Computed values

- pyrite-type platinum diantimonide, neutral antimony-on-platinum antisite (Sb$_{\mathrm{Pt}}$), 24-atom cell: DFT (r2SCAN) density of states within about 0.4 eV of the Fermi level 0.242 states/eV per atom
- β-Si3N4 (P63/m): HSE06@PBE calculated smallest direct gap 6.088 eV; vs experiment: Si3N4 (cubic spinel, Fd-3m): band gap 4.8 eV (powder, soft X-ray absorption and emission spectroscopy)
- titanium (Cmmm, No. 65), under +3% of biaxial strain in the (10-10) plane: PW91 density of states within about 0.4 eV of the Fermi level 1.242 states/eV per atom
- TaNbO5 (Pm), neutral Nb-on-Ta antisite, 28-atom cell: hybrid DFT (HSE06) calculated widest gap near the Fermi level 3.232 eV, calculated gap between filled and empty levels 3.232 eV
- Mg6SiGe2 (Immm): PET-OMAD-S (machine-learned potential) energy of formation -0.2 eV/atom
- Pb$_4$CdSTe$_4$ (R3m, No. 160), (11$\bar{2}$0) surface, 4.4 Å film: DFT-PBEsol calculated smallest direct gap 1.317 eV
- zinc-blende scandium nitride, (110) surface, 6.8 Å film: DFT-PBEsol ionization energy 3.7 eV
- InAs (P3m1), neutral In vacancy, 36-atom cell: DFT-PBEsol calculated gap between filled and empty levels 0.000 eV